We ran HISS on anduoite (RuAs2) (on the r2SCAN structure) and found that its calculated least direct gap is 1.80 eV. When monoclinic Mn3Sm2Sb4S12 in C2/m is calculated with HSEsol (remark: 4f levels left out), the calculated least direct gap is 1.87 eV. In experiments on it, the optical gap is 1.5 eV. When NdPO4 in P21/c is calculated with hybrid DFT (HSE06) (remark: 4f levels left out), the calculated least direct gap is 7.55 eV. We ran HSE06 with spin-orbit coupling on layered LiCoO2 in R-3m (on the r2SCAN+U structure) and found that its calculated least direct gap is 4.32 eV. When wolframite-type MoMnO4 in P2/c is calculated with hybrid DFT (HSE06), the calculated least direct gap is 2.94 eV. When cubic LiH in Fm-3m is calculated with DFT (LDA), the calculated least direct gap is 2.54 eV. When SrSeO4 in P21/c (on the r2SCAN structure) is calculated with hybrid DFT (HSE06), the calculated least direct gap is 5.99 eV. When β-GaS is calculated with vdW-DF3-opt2, the calculated least direct gap is 1.47 eV. In the lab, GaS (P63/mmc) shows a smallest direct gap of 2.92 eV (modulated reflectance at room temperature). We ran r2SCANh on monoclinic ZnNa2Ge2S6 in Cc and found that its calculated least direct gap is 3.50 eV. Experimentally, it has a band gap of 3.25 eV. We ran r2SCANh on monoclinic CrSrO4 in P21/c (on the r2SCAN structure) and found that its calculated least direct gap is 3.99 eV. We ran hybrid DFT (HSE06) on monoclinic K2SiO3 in P21/c (remark: it relaxed far from the starting structure) and found that its calculated least direct gap is 5.40 eV. When foordite (Nb2SnO6) (on the r2SCAN structure) is calculated with B3LYP, the calculated least direct gap is 3.13 eV. When orthorhombic BaV2O8Se in Pnma is calculated with hybrid DFT (HSE06), the calculated least direct gap is 3.36 eV. Measurements on it find a band gap of 2.13 eV (powder, UV-vis diffuse reflectance). When Bi2MnTe4 in R-3m is calculated with revPBE (remark: it relaxed far from the starting structure), the calculated least direct gap is 0.97 eV. In experiments on it, the band gap is 0.17 eV (single crystal, 30 K, infrared interband onset). When RbAuI3 in C2/m (on the r2SCAN+rVV10 structure) is calculated with hybrid DFT (HSE06), the calculated least direct gap is 0.94 eV. When skutterudite CoSb3 (on the r2SCAN structure) is calculated with mTASK, the calculated least direct gap is 0.54 eV. Experiment gives it a band gap of 0.03 eV (skutterudite, ultraviolet photoemission spectroscopy). We ran PBE0 on fergusonite NbLaO4 in C2/c and found that its calculated least direct gap is 6.27 eV. Experiment gives it a band gap of 4.35 eV (monoclinic fergusonite, powder, UV-vis diffuse reflectance). When rock-salt BaSe in Fm-3m is calculated with HSE06+D3, the calculated least direct gap is 2.95 eV. In the lab, it shows a smallest direct gap of 3.66 eV (NaCl structure, 2 K, at X). We ran rVV10 on antifluorite Rb2O and found that its calculated least direct gap is 1.74 eV. When β-FeSO4 is calculated with r2SCAN+D3 (remark: D3 may have made this false), the calculated least direct gap is 1.09 eV. We ran PBE0 on orthorhombic NbCsB2O6 in Pmn21 (on the r2SCAN structure) and found that its calculated least direct gap is 5.85 eV. We ran CAM-B3LYP on monoclinic Ba2B6O13H4 in P21 (on the r2SCAN structure) and found that its calculated least direct gap is 10.44 eV. We ran LC-ωPBE on matlockite-type LaOCl (on the r2SCAN structure) and found that its calculated least direct gap is 10.99 eV. When rhombohedral In2Zn2S5 in R3m is calculated with DFT (LDA), the calculated least direct gap is 0.21 eV. Measurements on it find a band gap of 2.65 eV (IIIa, 77 K, direct, E perpendicular to c, reflection). We ran optB86b-vdW on LaPdBi in F-43m and found that its calculated least direct gap is 0.34 eV. We ran DFT (r2SCAN) on orthorhombic BeBr2 in Ibam and found that its calculated least direct gap is 6.23 eV. When MgCaSiO4 olivine is calculated with optB86b-vdW, the calculated least direct gap is 4.76 eV. We ran DFT (PBEsol) on olivine-type Mg2GeSe4 and found that its calculated least direct gap is 1.52 eV. Experiment gives it a band gap of 2.02 eV (orthorhombic, single crystal). When melilite-type CdSr2Ge2OS6 (on the r2SCAN structure) is calculated with an optimally tuned hybrid with spin-orbit coupling, the calculated least direct gap is 4.55 eV. As measured, it has a band gap of 3.62 eV (optical). We ran r2SCANh on tetragonal PtS in P42/mmc (on the r2SCAN structure) and found that its calculated least direct gap is 1.52 eV. In experiments on PtS (P42/mmc), the band gap is 0.64 eV (thermal gap). We ran DFT (r2SCAN) on tetragonal Sn2RbBr5 in I4/mcm and found that its calculated least direct gap is 2.85 eV. In the lab, it shows an optical gap of 3.2 eV (powder, optical spectroscopy). We ran r2SCAN, corrected for spin-orbit coupling on tetragonal BiOI in P4/nmm and found that its calculated least direct gap is 1.58 eV. As measured, BiOI (P4/nmm) has a smallest direct gap of 1.94 eV (298 K, optical absorption).